r²SCAN gives Ni2InSbO6 (space group R3, No. 146) a density of 6.77 g/cm³, an energy above competing phases of 5 meV/atom and a cohesive energy of 4.63 eV/atom.
In experiments on LuMnSi (Pnma), the volume is 17.65 Å³/atom (diffraction). r²SCAN gives lutetium manganese silicide (LuMnSi) (space group Pnma, No. 62) a volume of 17.9 Å³ per atom.
r²SCAN gives K2Se2 (space group P-62m) a density of 2.82 g/cm³, an energy above competing phases of -35 meV/atom and a cohesive energy of 2.81 eV/atom.
Measurements on LiAsO3 (R-3) find a volume of 9.48 Å³/atom (diffraction). AFQMC on the volume (with the RPA's size correction and r2SCAN's curve) gives ilmenite-type lithium metaarsenate a bulk modulus by AFQMC of 89.2 GPa and a volume by AFQMC of 9.42 Å³ per atom.
HSE gives potassium thallium scandium fluoride (KTl2ScF6) (space group Fm-3m, No. 225) a computed least direct gap of 5.99 eV.
r²SCAN gives iridium silicide (Ir2Si) (space group Pnma, No. 62) a shear modulus of 118 GPa and a Young's modulus of 314 GPa.
r2SCAN+U predicts that strontium cobalt ruthenium oxide (Sr6Co3RuO12) (space group R32, No. 155) has an energy of formation of -2.30 eV per atom.
r²SCAN predicts that intermetallic LaNi3Rh2 (space group Cmmm, No. 65) has a shear modulus of 68 GPa and a Young's modulus of 179 GPa.